Calculated properties

Compound & Symmetry & System & Method & Remark & Result & experiment \\
\hline
orthorhombic B2 Ba4 N4 O1 & #64 & Ga_B defect, 1/8 substitution & r²SCAN & - & theoretical widest gap in the density of states around EF 2.962 eV; theoretical E_gap (HOMO-LUMO) 2.962 eV & - \\
orthorhombic Cl2 H2 Mn1 O1 & #62 & P_O defect, with 12.5% phosphorus & GGA-PBEsol & doubtful: the cell isn't fully relaxed & theoretical widest gap in the density of states around EF 1.058 eV; theoretical E_gap (HOMO-LUMO) 1.058 eV & - \\
monoclinic MgB7 (magnesium heptaboride) & #12 & Cd_B defect (site 2 of 5), 1/56 substitution & HSE & - & theoretical widest gap in the density of states around EF 0.267 eV; theoretical E_gap (HOMO-LUMO) 0.000 eV & undoped MgB7 (Imma): band gap 1.9 eV (single crystal, UV-vis spectroscopy) \\
orthorhombic B4 N3 P1 & #38 & V_P⁰ defect, 64-atom host supercell & HSE & - & theoretical widest gap in the density of states around EF 0.939 eV; theoretical E_gap (HOMO-LUMO) 0.939 eV; total magnetic moment per cell 1 μB; largest local magnetic moment (spin contribution) 0.114 μB & - \\
triclinic Br2 I2 Pt1 & #2 & I_Br⁰ defect (site 1 of 2), 30-atom host supercell & HSE06+D3(BJ) & - & theoretical widest gap in the density of states around EF 1.603 eV; theoretical E_gap (HOMO-LUMO) 1.603 eV & - \\
trigonal ordered WS0.25Te1.75 & #156 & S_Te⁰ defect (site 1 of 7), 36-atom host supercell & HSE & - & theoretical widest gap in the density of states around EF 0.413 eV; theoretical E_gap (HOMO-LUMO) 0.413 eV & - \\
rhombohedral Cd6 Hg1 S3 Te4 & #160 & S_Te⁰ defect (site 3 of 4), 42-atom host supercell & HSE & - & theoretical widest gap in the density of states around EF 0.489 eV; theoretical E_gap (HOMO-LUMO) 0.489 eV & - \\
orthorhombic SeO2 (selenium(IV) oxide) & #26 & Bi_Se defect (site 2 of 2), 1/8 substitution & PBEsol+D3 & - & theoretical widest gap in the density of states around EF 2.437 eV; theoretical E_gap (HOMO-LUMO) 0.078 eV & - \\
tetragonal Ag1 O2 Rb5 Te1 & #123 & Zn_Ag defect, 1/4 substitution & GGA-PBEsol & - & theoretical widest gap in the density of states around EF 0.899 eV; theoretical E_gap (HOMO-LUMO) 0.000 eV & - \\
triclinic Ag1 Cs2 Nb1 S4 & #2 & - & GGA-PBEsol & doubtful: it relaxed to a cell whose proportions differ from the given one's by over 8% & theoretical widest gap in the density of states around EF 2.207 eV; theoretical E_gap (HOMO-LUMO) 2.207 eV & - \\
chalcopyrite MgSiAs2 & I-42d & - & HSEsol & - & theoretical widest gap in the density of states around EF 1.743 eV; theoretical E_gap (HOMO-LUMO) 1.743 eV & band gap 1.83 eV \\
CsLaCdTe3 & Cmcm & S substituting for Te (4-fold site), 1 in 18 & DFT-LDA & - & theoretical widest gap in the density of states around EF 1.462 eV; theoretical E_gap (HOMO-LUMO) 1.462 eV & - \\
wurtzite-kesterite copper zinc silicon sulfide & - & Ag_Cu defect (site 2 of 2), 1/8 substitution & HSE & - & theoretical widest gap in the density of states around EF 3.001 eV; theoretical E_gap (HOMO-LUMO) 3.001 eV & undoped Cu2ZnSiS4 (orthorhombic, wurtzite-derived, Pmn21): band gap 2.94 eV \\
KLi6BiO6 & R-3m & Sb substituting for Bi, 1 in 4 & HSE & - & theoretical widest gap in the density of states around EF 3.383 eV; theoretical E_gap (HOMO-LUMO) 3.383 eV & - \\
Ga7P3As4 & R3m & Se substituting for As (site 3 of 4), 25% Se & HSE & - & theoretical widest gap in the density of states around EF 0.475 eV; theoretical E_gap (HOMO-LUMO) 0.000 eV & - \\
La2Sn2O7 & Fd-3m & Ti substituting for La, 1 in 8 & HISS & doubtful & theoretical widest gap in the density of states around EF 3.484 eV & undoped La2Sn2O7 (cubic, Fd-3m): optical gap 3.93 eV (hydrothermal powder, 13 nm crystallites, from absorption edge, UV-vis diffuse reflectance) \\
RbSb & P212121 & Pb substituting for Sb (7-fold site), 1 in 16 & DFT-LDA & doubtful: the moment doesn't fit the electron count, so bands are partly filled on this k-mesh & theoretical widest gap in the density of states around EF 0.290 eV; theoretical E_gap (HOMO-LUMO) 0.000 eV & undoped RbSb (P212121): band gap 0.88 eV \\
Ge6S3SeTe2 & P1 & Bi substituting for Te (site 1 of 2), 1 in 4 & r²SCAN & doubtful: it relaxed to a cell whose proportions differ from the given one's by over 8% & theoretical widest gap in the density of states around EF 0.467 eV; theoretical E_gap (HOMO-LUMO) 0.000 eV & - \\
monoclinic ordered Sn0.0625Ge0.375Si0.5625 & #6 & Ga_Si defect (site 1 of 9), 1/18 substitution & HSE & - & theoretical widest gap in the density of states around EF 0.525 eV; theoretical E_gap (HOMO-LUMO) 0.000 eV & - \\
rhombohedral Al6 As5 Ga1 P2 & #160 & Sn_Al defect (site 6 of 6), 1/18 substitution & r²SCAN & - & theoretical widest gap in the density of states around EF 1.224 eV; theoretical E_gap (HOMO-LUMO) 0.000 eV & - \\
hexagonal Bi2 O9 Si3 & #176 & Rh_Bi defect, 1/4 substitution & AM05 & doubtful & theoretical widest gap in the density of states around EF 1.503 eV & - \\
Y3ScO6 & Cmc21 & neutral F interstitial, 40-atom cell & DD-RSH-CAM & - & theoretical widest gap in the density of states around EF 5.006 eV; theoretical E_gap (HOMO-LUMO) 1.841 eV; total magnetic moment per cell 1 μB; largest local magnetic moment (spin contribution) 0.752 μB & - \\
2H-MoTe2 & P63/mmc & - & DD-r2SCANH & - & theoretical widest gap in the density of states around EF 1.144 eV; theoretical E_gap (HOMO-LUMO) 1.144 eV & band gap 1.0 eV (2H, indirect, bulk) \\
monoclinic B3 Ga2 N5 & #8 & V_N⁰ defect (site 5 of 5), 30-atom host supercell & DD-PBE0 & doubtful: a hybrid seldom loses a moment, so this one has probably kept a false state from its start & theoretical widest gap in the density of states around EF 2.390 eV; theoretical E_gap (HOMO-LUMO) 0.000 eV; total magnetic moment per cell 0.000 μB; largest local magnetic moment (spin contribution) 0.000 μB & - \\